Computed values

BEEF-vdW predicts that LuCoC2 (space group Amm2) has an average volume per atom of 11.6 Å3/atom.

BEEF-vdW predicts that USi3 (space group Pm-3m) has an average volume per atom of 16.3 Å3/atom. Experimentally, it has a volume of 16.36 Å³/atom (diffraction).

vdW-DF-cx gives Ba2YCu3O7 (space group Pmmm) an average volume per atom of 13.1 Å3/atom. As measured, Ba2YCu3O7 (Pmmm) has a volume of 13.30 Å³/atom (diffraction).

AM05 predicts that Pb2Nb2O3(SeO3)4 (space group C2/c) has an average volume per atom of 16.0 Å3/atom. Experiment gives it a volume of 15.45 Å³/atom (293 K, diffraction).

DFT-HSE06 predicts that Zr2Ga (space group I4/mcm) has an average volume per atom of 20.4 Å3/atom. In experiments on Zr2Ga (I4/mcm), the volume is 20.39 Å³/atom (diffraction).

optB86b-vdW predicts that auric chloride (AuCl3) (space group P21/c) has an average volume per atom of 26.1 Å3/atom. Measurements on it find a volume of 26.81 Å³/atom (diffraction).

BLYP predicts that UB4 (space group P4/mbm) has an average volume per atom of 10.2 Å3/atom. When it is measured, the volume is 9.97 Å³/atom (diffraction).

LAK gives rock-salt lithium chloride an average volume per atom of 17.0 Å3/atom. Experimentally, it has a volume of 17.00 Å³/atom (diffraction).